[r²SCAN+rVV10] YReNSeF2 (P-1): volume = 16.4 Å³ per atom
[DFT (r2SCAN)] AlGe3MoN5 (No. 1): volume = 12.5 Å³ per atom
[DFT (r2SCAN)] AuGa3O6 (No. 14): volume = 10.9 Å³ per atom
[DFT (r2SCAN)] ZrMnSi (P-62m): volume = 16.3 Å³ per atom
[r²SCAN+U+rVV10] FeO6Se2Sn (No. 194): volume = 16.8 Å³ per atom
[DFT (r2SCAN)] CGeSn (No. 147): volume = 22.2 Å³ per atom
[r²SCAN+U] Mo3O12Re (No. 1): volume = 13.4 Å³ per atom
[r²SCAN+rVV10] Al2As2Sn (No. 160): volume = 24.3 Å³ per atom
[DFT (r2SCAN)] FeS (No. 119): volume = 18.8 Å³ per atom [measured: FeS (P-62c): volume 15.10 Å³/atom (diffraction)]
[r²SCAN+rVV10] NbSe3 (No. 11): volume = 21.8 Å³ per atom [measured: volume 21.24 Å³/atom (diffraction)]
[DFT (r2SCAN)] C3CaMn4 (No. 123): volume = 11.4 Å³ per atom
[DFT (r2SCAN)] CsO3P (No. 64): volume = 18.8 Å³ per atom
[r²SCAN+U] DyCrWO6 (Pna21): volume = 11.4 Å³ per atom
[DFT (r2SCAN)] Mg2NbN3 (C2/m): volume = 10.4 Å³ per atom
[DFT (r2SCAN)] H13Sr2Th4 (No. 156): volume = 13.6 Å³ per atom
[r²SCAN+rVV10] GeTe4Y2 (No. 62): volume = 31.9 Å³ per atom